Calculated properties

Compound	Space group	Case	Theory	Remark	Result	experimental value
ordered Rb0.5Na0.5MgAs	P4mm, no. 99	-	PET-OMat-S (machine-learned potential)	without LO-TO splitting	maximum zone-center phonon frequency (no LO-TO splitting) 290 cm-1	-
VAg2	Cmcm	-	HSE	not the ground state; doubtful: the cell isn't fully relaxed	formation energy 0.11 eV per atom	-
tin oxide (SnO2)	I-4, no. 82	-	GGA-PBEsol	without LO-TO splitting	maximum zone-center phonon frequency (no LO-TO splitting) 812 cm-1	SnO2 (P42/mnm): highest zone-centre phonon 781 cm⁻¹ (Raman)
MgVAsO2F8	Cm	-	HSE06+D3(BJ)	without LO-TO splitting	maximum zone-center phonon frequency (no LO-TO splitting) 1182 cm-1	-
TiOs2Pb intermetallic	Fm-3m, no. 225	-	GGA-PBEsol	-	average volume per atom 16.0 Å3/atom	-
PdNi5 intermetallic	Cmmm, no. 65	-	EAM (force field)	without LO-TO splitting	maximum zone-center phonon frequency (no LO-TO splitting) 293 cm-1	-
Al3As2Bi	Imm2, no. 44	-	GGA-PBEsol	-	mh* (harmonic average over directions) 0.348 m₀; GH 33.05 GPa; Young's modulus E in the Hill approximation 83.90 GPa; νH 0.269; longitudinal wave velocity of the polycrystalline aggregate 4.684 km/s	-
rhombohedral Bi2Te3	-	-3.6% [1-100] uniaxial strain, lateral dimensions fixed	r²SCAN+D3(BJ)	-	calculated minimum direct band gap 0.612 eV	unstrained Bi2Te3 (R-3m): smallest direct gap 0.18 eV
Ge2Y2S5	P-3m1, no. 164	-	r²SCAN+rVV10	-	mh* (harmonic average over directions) 0.581 m₀	-
NbTe2	P63/mmc	-	r²SCAN+D3(BJ)	-	minimum optical phonon frequency ω_min at the Γ point (imaginary modes negative) 18.17 cm-1	-
ordered In0.5Ga1.5O3	Cm, no. 8	-	HSE	-	formation energy -1.86 eV per atom	-
LaTiRh2Zn	I-4m2	on the lattice of LaTiPt2Zn	SevenNet-l3i5 (machine-learned potential)	without LO-TO splitting	maximum zone-center phonon frequency (no LO-TO splitting) 197 cm-1	-